Simulation summary

Task: estimate the PET-OMat-S (machine-learned potential) result for Y3Sc4InN8 [Pmmm].
Answer: bulk modulus 165 GPa

Task: estimate the MACE-MPA-0 (machine-learned potential) result for Fe2PtNi5 [Cmmm].
Answer: bulk modulus 215 GPa

Task: estimate the rev-vdW-DF2 result for PbGe2C [P3m1] (at 0.5 GPa).
Answer: density of states within about 0.2 eV of the Fermi level 0.504 states/eV per atom

Q: What does AM05 give for 3C-BaRuO3?
A: The magnetic moment is 0.2 μB per atom.
Experimentally, it has a saturation moment per atom of 0.16 μB (3C cubic perovskite).

Q: What does GFN1-xTB (tight binding) give for wurtzite InP [P63mc] (+2% biaxial strain in the (0001) plane, other dimensions held) (remark: without LO-TO splitting)?
A: The highest zone-center phonon is 317 cm⁻¹.
In the lab, unstrained InP (zinc blende, F-43m) shows a highest zone-centre phonon of 305 cm⁻¹ (single crystal, 300 K, Raman scattering).

Q: What does r2SCAN give for CrMoN2 [P3m1] (P3m1 order with 19% unlike pairs) (remark: doubtful: it includes the strain energy of another functional's geometry)?
A: The energy relative to the P3m1 order with 12% unlike pairs is 16.77 meV/atom.

Q: What does PBE give for MgGa2GeN4 [I-4] (+1.5% biaxial strain in the (001) plane, other dimensions held)?
A: The energy relative to the unstrained cell is 5.365 meV/atom and the mean in-plane stress, positive in tension is 4.672 GPa.

Task: estimate the PBE result for K4ZnP2 [R-3m].
Answer: volume 35 Å³ per atom
In the lab, K4ZnP2 (R-3m) shows a volume of 34.53 Å³/atom (diffraction).

Q: What does CHGNet 0.3.0 (machine-learned potential) give for TiTa2NbO8 [Immm]?
A: The volume is 12 Å³ per atom.

Task: estimate the Stillinger-Weber (force field) result for Zn2SeTe [P3m1] (-1.5% biaxial strain in the (11-20) plane) (remark: without LO-TO splitting).
Answer: highest zone-center phonon 320 cm⁻¹

Q: What does PW91 give for a sheet of CdZnCl4 (+2% biaxial strain in its plane)?
A: The theoretical band gap is 3.9 eV.

Q: What does PBE give for SnZrNb2O8 [Pmm2] (on the lattice of SnZrTi2O8) (remark: doubtful)?
A: The density of states within about 0.4 eV of the Fermi level is 0.481 states/eV per atom.

Task: estimate the PET-OMat-S (machine-learned potential) result for Re2HgGa [P4/mmm].
Answer: formation energy 0.7 eV per atom

Q: What does PBE give for BaHgPb [C2/m] (+4.5% biaxial strain in the (001) plane)?
A: The volume is 37 Å³ per atom.

Q: What does EAM (force field) give for hcp Cu [P63/mmc]?
A: The shear modulus (Hill average) is 45.05 GPa, the Young's modulus (Hill average) is 122.3 GPa, the elastic constant C11 is 221.4 GPa, the elastic constant C12 is 127.5 GPa, the elastic constant C13 is 80.80 GPa and the elastic constant C33 is 265.0 GPa.
Experimentally, Cu (Fm-3m) has a shear modulus of 48.3 GPa (293 K, isotropic aggregate). Experimentally, Cu (fcc, Fm-3m) has a Young's modulus of 130 GPa (298 K).

Q: What does PBE+rVV10L give for ScTiO3 [Pm-3m] (at 4 GPa)?
A: The volume is 11 Å³ per atom.